Simulation summary

Task: estimate the HSE06 result for Ag₂Ga₂GeO₆ (C2/m) (at 9 GPa).
Answer: a-axis lattice constant 4.983 Å, length of lattice vector b 8.642 Å, c lattice constant 5.907 Å, density 6.840 g/cm^3 and average nearest-neighbor distance 1.940 Å

Task: estimate the rVV10 result for Ag₂Br₃Cl (Pm).
Answer: a-axis lattice constant 6.826 Å, length of lattice vector b 3.786 Å, c lattice constant 6.983 Å, density 4.984 g/cm^3, average nearest-neighbor distance 2.609 Å and β angle of the conventional unit cell 115.0 degrees

Q: What does r²SCAN give for Sr2CaAl (P4/mmm)?
A: The a-axis lattice constant is 3.990 Å, the c lattice constant is 10.04 Å, the density is 2.519 g/cm^3 and the average nearest-neighbor distance is 3.553 Å.

Q: What does HSE06 give for Cd₃HgS₄ (cadmium mercury sulfide) (P-43m)?
A: The a-axis lattice constant is 5.895 Å, the density is 5.399 g/cm^3, the average nearest-neighbor distance is 2.550 Å and the average distance from Cd to its 4 nearest neighbors is 2.548 Å.

Q: What does r²SCAN give for CsLiI₂ (cesium lithium iodide) (P4/nmm) (+1.5% uniaxial strain along [001])?
A: The a-axis lattice constant is 5.615 Å, the c lattice constant is 10.81 Å, the density is 3.835 g/cm^3, the average nearest-neighbor distance is 3.091 Å, the shortest Li–neighbor distance in the first coordination shell is 2.735 Å and the distance from lithium to the furthest atom in its first coordination sphere is 2.962 Å.

Task: estimate the HSE06 result for Si₃GeC₆ (Cm) (+1.5% biaxial strain in the (100) plane).
Answer: a-axis lattice constant 15.56 Å, length of lattice vector b 3.073 Å, c lattice constant 4.476 Å, density 3.708 g/cm^3, average nearest-neighbor distance 1.742 Å and shortest C–neighbor distance in the first coordination shell 1.614 Å

Q: What does r²SCAN give for BaPbBO₃Br (P3)?
A: The a-axis lattice constant is 5.116 Å, the c lattice constant is 7.151 Å, the density is 4.950 g/cm^3, the average nearest-neighbor distance is 1.971 Å, the shortest Ba–neighbor distance in the first coordination shell is 2.580 Å and the distance from barium to the furthest atom in its first coordination sphere is 2.580 Å.

Q: What does r2SCAN+rVV10 give for Cd₂MnI₅Cl (Cm) (+1.5% uniaxial strain along [100])?
A: The a-axis lattice constant is 7.242 Å, the length of lattice vector b is 12.42 Å, the c lattice constant is 6.795 Å, the density is 5.162 g/cm^3, the average nearest-neighbor distance is 2.793 Å and the shortest Cd–neighbor distance in the first coordination shell is 2.759 Å.

Task: estimate the r²SCAN result for Ge₅Si₃ (R3m).
Answer: a-axis lattice constant 3.944 Å, c lattice constant 38.61 Å, density 4.285 g/cm^3 and average nearest-neighbor distance 2.401 Å

Task: estimate the HSE06 result for wurtzite CdTe (P63mc) (-0.5% uniaxial strain along [0001]).
Answer: a-axis lattice constant 4.643 Å, c lattice constant 7.560 Å, density 5.647 g/cm^3, average nearest-neighbor distance 2.840 Å, shortest Te–neighbor distance in the first coordination shell 2.840 Å and distance from tellurium to the furthest atom in its first coordination sphere 2.841 Å
Experimentally, unstrained CdTe (hexagonal, P63mc) has a = 4.57, c = 7.47 Å. Experimentally, unstrained CdTe (wurtzite, P63mc) has a density of 5.9 g/cm³ (300 K).

Q: What does r²SCAN give for the Ca-Ag compound CaAg (Cmcm) (remark: doubtful: the k-mesh, or the interpolation on it, may be too coarse)?
A: The a-axis lattice constant is 4.108 Å, the length of lattice vector b is 11.30 Å and the c lattice constant is 4.614 Å.
In experiments on it, a = 4.08, b = 11.48, c = 4.65 Å (diffraction, on the paper's own axes).

Q: What does r²SCAN give for Al₂WO₆ (aluminum tungsten oxide) (P-31m) (-1.2% biaxial strain in the (0001) plane)?
A: The a-axis lattice constant is 4.698 Å, the c lattice constant is 4.313 Å, the density is 6.723 g/cm^3, the average nearest-neighbor distance is 1.885 Å, the shortest Al–neighbor distance in the first coordination shell is 1.881 Å and the distance from aluminum to the furthest atom in its first coordination sphere is 1.881 Å.

Task: estimate the r²SCAN result for Ga₂AlN₃ (gallium aluminum nitride) (P3m1) (+3% uniaxial strain along [0001]).
Answer: a-axis lattice constant 3.139 Å, c lattice constant 7.958 Å, density 5.096 g/cm^3, average nearest-neighbor distance 1.933 Å, shortest Ga–neighbor distance in the first coordination shell 1.947 Å and distance from gallium to the furthest atom in its first coordination sphere 2.001 Å

Q: What does r²SCAN give for Cs₃AuC₄N₄ (R3c)?
A: The a-axis lattice constant is 10.43 Å, the c lattice constant is 19.40 Å, the density is 3.817 g/cm^3, the average nearest-neighbor distance is 1.754 Å and the average distance from Cs to its 10 nearest neighbors is 3.429 Å.

Task: estimate the HSE06+D3 result for HfS₃ (hafnium trisulphide) (P2₁/m) (+1.5% uniaxial strain along [010]).
Answer: a-axis lattice constant 5.065 Å, length of lattice vector b 3.631 Å, c lattice constant 9.086 Å, density 5.498 g/cm^3, average nearest-neighbor distance 2.317 Å and shortest Hf–neighbor distance in the first coordination shell 2.579 Å
Measurements on HfS3 (P21/m) find a = 5.092, b = 3.595, c = 8.967 Å (diffraction, on the paper's own axes). Measurements on unstrained HfS3 (P21/m) find a density of 5.7 g/cm³.

Q: What does r²SCAN give for geikielite (magnesium titanium trioxide) (R-3)?
A: The a-axis lattice constant is 5.054 Å, the c lattice constant is 13.88 Å, the density is 3.900 g/cm^3, the average nearest-neighbor distance is 1.900 Å, the shortest O–neighbor distance in the first coordination shell is 1.864 Å and the distance from oxygen to the furthest atom in its first coordination sphere is 2.153 Å.
In experiments on it, a = 5.054, c = 13.898 Å (ilmenite, ceramic, hexagonal setting, X-ray diffraction) and the density is 3.85 g/cm³.

Q: What does r²SCAN give for the Pd-Ag-Zn compound Pd₂AgZn (Fm-3m)?
A: The a-axis lattice constant is 6.221 Å, the density is 10.65 g/cm^3, the average nearest-neighbor distance is 2.694 Å, the shortest Pd–neighbor distance in the first coordination shell is 2.694 Å and the distance from palladium to the furthest atom in its first coordination sphere is 2.694 Å.

Q: What does r²SCAN give for AgF (argentous fluoride) (P6₃/mmc) (-2.4% biaxial strain in the (0001) plane)?
A: The a-axis lattice constant is 3.079 Å, the c lattice constant is 6.738 Å, the density is 7.617 g/cm^3, the average nearest-neighbor distance is 2.449 Å, the shortest F–neighbor distance in the first coordination shell is 2.449 Å and the distance from fluorine to the furthest atom in its first coordination sphere is 2.449 Å.
As measured, unstrained AgF (Fm-3m) has a density of 7.076 g/cm³ (293 K).

Q: What does r²SCAN give for HfSnGe2O8 (Cmmm)?
A: The a-axis lattice constant is 6.473 Å, the length of lattice vector b is 6.583 Å, the c lattice constant is 6.091 Å, the density is 7.299 g/cm^3 and the average nearest-neighbor distance is 1.927 Å.

Task: estimate the r²SCAN result for TlMnF₆ (thallium manganese fluoride) (R-3) (remark: doubtful: two programs disagree under PBEsol).
Answer: a-axis lattice constant 5.306 Å

Q: What does r²SCAN give for the Ti-Cu compound Ti₃Cu (P4/mmm)?
A: The a-axis lattice constant is 2.888 Å, the c lattice constant is 7.526 Å, the density is 5.482 g/cm^3 and the average nearest-neighbor distance is 2.734 Å.
As measured, it has a = 4.158, c = 3.594 Å (tetragonal).

Task: estimate the r²SCAN result for CdSnAs₂ (cadmium tin diarsenide) (P-4m2).
Answer: a-axis lattice constant 4.278 Å, c lattice constant 6.198 Å, density 5.576 g/cm^3, average nearest-neighbor distance 2.639 Å, shortest Sn–neighbor distance in the first coordination shell 2.646 Å and distance from tin to the furthest atom in its first coordination sphere 2.646 Å
In experiments on CdSnAs2 (chalcopyrite, I-42d), the density is 5.716 g/cm³ (298 K, X-ray).

Q: What does r²SCAN give for Al4PAs3 (R3m) (at 2 GPa)?
A: The a-axis lattice constant is 3.946 Å, the c lattice constant is 38.67 Å, the density is 3.475 g/cm^3, the average nearest-neighbor distance is 2.403 Å, the shortest P–neighbor distance in the first coordination shell is 2.355 Å and the distance from phosphorus to the furthest atom in its first coordination sphere is 2.393 Å.

Q: What does r2SCAN+D3(BJ) give for TaWS₂Se₂ (P3m1) (+1% biaxial strain in the (0001) plane)?
A: The a-axis lattice constant is 3.342 Å, the c lattice constant is 12.61 Å, the density is 7.994 g/cm^3, the average nearest-neighbor distance is 2.484 Å, the shortest Se–neighbor distance in the first coordination shell is 2.546 Å and the distance from selenium to the furthest atom in its first coordination sphere is 2.583 Å.

Q: What does PBEsol give for marcasite-type ruthenium dinitride (at 3 GPa)?
A: The a-axis lattice constant is 4.053 Å, the length of lattice vector b is 4.845 Å, the c lattice constant is 2.662 Å, the density is 8.202 g/cm^3, the average nearest-neighbor distance is 1.572 Å and the shortest Ru–neighbor distance in the first coordination shell is 2.035 Å.
Experiment gives RuN2 (Pnnm) a = 4.073, b = 4.888, c = 2.707 Å (on the paper's own axes).

Q: What does r²SCAN give for LiYS₂ (lithium yttrium sulfide) (I4₁/amd)?
A: The a-axis lattice constant is 5.427 Å, the c lattice constant is 11.14 Å, the density is 3.238 g/cm^3 and the average nearest-neighbor distance is 2.714 Å.

Q: What does r²SCAN give for Na4AuIBrCl (P2/m) (-0.8% uniaxial strain along [001])?
A: The a-axis lattice constant is 7.300 Å, the length of lattice vector b is 4.238 Å, the c lattice constant is 7.395 Å, the density is 4.083 g/cm^3, the average nearest-neighbor distance is 2.933 Å and the shortest Au–neighbor distance in the first coordination shell is 3.030 Å.

Q: What does r²SCAN give for Mg₅SSeTe₃ (R3m) (-1.6% uniaxial strain along [0001])?
A: The a-axis lattice constant is 4.398 Å, the c lattice constant is 53.07 Å, the density is 3.449 g/cm^3, the average nearest-neighbor distance is 2.618 Å, the shortest S–neighbor distance in the first coordination shell is 2.430 Å and the distance from sulfur to the furthest atom in its first coordination sphere is 2.604 Å.

Q: What does r²SCAN give for Na2TlNbO4 (I-42m)?
A: The a-axis lattice constant is 5.885 Å, the c lattice constant is 7.626 Å, the density is 5.122 g/cm^3, the average nearest-neighbor distance is 2.094 Å, the shortest Na–neighbor distance in the first coordination shell is 2.314 Å and the distance from sodium to the furthest atom in its first coordination sphere is 2.314 Å.

Task: estimate the r²SCAN result for the Mg-Ir compound MgIr₃ (Imm2).
Answer: a-axis lattice constant 2.749 Å, length of lattice vector b 8.801 Å, c lattice constant 4.757 Å, density 17.34 g/cm^3, average nearest-neighbor distance 2.661 Å and shortest Ir–neighbor distance in the first coordination shell 2.653 Å

Task: estimate the r²SCAN result for Li5HF4 (R-3m).
Answer: a-axis lattice constant 2.823 Å, c lattice constant 34.69 Å, density 2.325 g/cm^3, average nearest-neighbor distance 1.997 Å, shortest F–neighbor distance in the first coordination shell 1.995 Å and distance from fluorine to the furthest atom in its first coordination sphere 1.996 Å

Q: What does r²SCAN give for Rh5Zn (P4/mmm)?
A: The a-axis lattice constant is 2.705 Å, the c lattice constant is 11.18 Å, the density is 11.77 g/cm^3, the average nearest-neighbor distance is 2.663 Å, the shortest Rh–neighbor distance in the first coordination shell is 2.649 Å and the distance from rhodium to the furthest atom in its first coordination sphere is 2.705 Å.